DFT results

- AgHfInS4 in Imma, germanium substitutional on indium, 1-in-4 replacement: HSE06 hybrid DFT calculated widest gap near the Fermi level 0.647 eV, calculated gap between filled and empty levels 0.000 eV
- As2Be2LiNa in P-3m1: HSE06 hybrid DFT calculated widest gap near the Fermi level 1.997 eV, calculated gap between filled and empty levels 1.997 eV
- As5Ga8Sb2Se in P1, near configuration: HSE06 hybrid DFT calculated widest gap near the Fermi level 0.548 eV, calculated gap between filled and empty levels 0.000 eV
- HLaO in R-3m, nitrogen substitutional on oxygen, 1-in-8 replacement: r2SCAN meta-GGA calculated widest gap near the Fermi level 2.252 eV, calculated gap between filled and empty levels 0.643 eV
- Cd3HgS3Se in Amm2: HSE06 hybrid DFT calculated widest gap near the Fermi level 1.344 eV, calculated gap between filled and empty levels 1.344 eV
- ScInGa2O6 in Cm, N substituting for O (next to 3 Ga), 1 in 18: SCAN+rVV10 calculated widest gap near the Fermi level 2.098 eV, calculated gap between filled and empty levels 2.098 eV
- Li2SrSiO4 in I-42m: DFT (PBEsol) calculated widest gap near the Fermi level 5.105 eV, calculated gap between filled and empty levels 5.105 eV
- Cu3K2O12Se4 in P-1: HSE06 hybrid DFT (remark: doubtful) calculated widest gap near the Fermi level 3.264 eV
- Ga2AlPAs2 in C2, neutral Ga interstitial, 48-atom cell: PBEsol+D3(BJ) calculated widest gap near the Fermi level 0.981 eV, calculated gap between filled and empty levels 0.000 eV
- cubic barium zirconate, chromium substitutional on zirconium, 12.5% Cr substitution: DFT (PBEsol) calculated widest gap near the Fermi level 1.383 eV, calculated gap between filled and empty levels 0.000 eV [expt.: undoped BaZrO3 (perovskite, Pm-3m): band gap 5.0 eV (powder, optical spectroscopy)]
- Cu2O8Ti3 in C2/m: HSE06 hybrid DFT (remark: not the ground state) calculated widest gap near the Fermi level 3.136 eV, calculated gap between filled and empty levels 3.136 eV, largest spin moment on one atom 0.769 μB
- barium yttrium tantalate in I4/m: DD-r2SCANH calculated widest gap near the Fermi level 6.068 eV, calculated gap between filled and empty levels 6.068 eV [expt.: Ba2YTaO6 (Fm-3m): band gap 4.6 eV (powder, diffuse reflectance)]
- thortveitite-type scandium pyrogermanate, beryllium substitutional on germanium, 1-in-6 replacement: HSE06 hybrid DFT calculated widest gap near the Fermi level 3.520 eV, calculated gap between filled and empty levels 2.105 eV, net spin moment of the cell 2 μB, largest spin moment on one atom 0.599 μB
- BiInMn2O6 in R3, cobalt substitutional on manganese (site 1 of 2), 1-in-8 replacement: sX-LDA calculated widest gap near the Fermi level 0.414 eV, calculated gap between filled and empty levels 0.000 eV, net spin moment of the cell 28 μB, largest spin moment on one atom 4.479 μB
- In7As2Sb5 in P1, Ga substituting for In (site 1 of 7), 1 in 14: HSE06 hybrid DFT calculated widest gap near the Fermi level 0.259 eV, calculated gap between filled and empty levels 0.259 eV
- AlMg4O8Ta in F-43m, hafnium substitutional on tantalum, 1-in-4 replacement: HSE06 hybrid DFT calculated widest gap near the Fermi level 6.147 eV, calculated gap between filled and empty levels 0.000 eV, net spin moment of the cell 0.986 μB, largest spin moment on one atom 0.053 μB
- S3Se2TeZn6 in P3m1: DD-r2SCANH calculated widest gap near the Fermi level 1.668 eV, calculated gap between filled and empty levels 1.668 eV
- iron indium sulfide in I-42m, neutral sulfur self-interstitial, periodic cell with 35 atoms: optB88-vdW calculated widest gap near the Fermi level 0.246 eV, calculated gap between filled and empty levels 0.000 eV [expt.: undoped FeIn2S4 (alloy, Fd-3m): band gap 1.38 eV (300 K, optical transmission)]
- Han purple in I4/mmm, neutral vacant silicon site, periodic cell with 40 atoms: r2SCAN meta-GGA calculated widest gap near the Fermi level 2.764 eV, calculated gap between filled and empty levels 0.000 eV
- H4FeO2Br2 in C2/m, Cr substituting for Fe, 1 in 5: r2SCAN+rVV10 (remark: doubtful: the moment doesn't fit the electron count, so bands are partly filled on this k-mesh) calculated widest gap near the Fermi level 0.509 eV, calculated gap between filled and empty levels 0.053 eV
- BeSeTeZn in Pmm2, neutral vacant tellurium site, periodic cell with 32 atoms: HSE06 hybrid DFT calculated widest gap near the Fermi level 2.388 eV, calculated gap between filled and empty levels 2.388 eV
- In2Ga4N5As in P3, neutral N vacancy (next to 4 Ga), 36-atom cell: HSE06 hybrid DFT calculated widest gap near the Fermi level 1.753 eV, calculated gap between filled and empty levels 0.000 eV
- S4SnTi in P222_1: GW (G0W0@r2SCAN) calculated widest gap near the Fermi level 2.815 eV, calculated gap between filled and empty levels 2.815 eV
- MgZn2S2Se in Imm2: GW (G0W0@r2SCAN) calculated widest gap near the Fermi level 3.542 eV, calculated gap between filled and empty levels 3.542 eV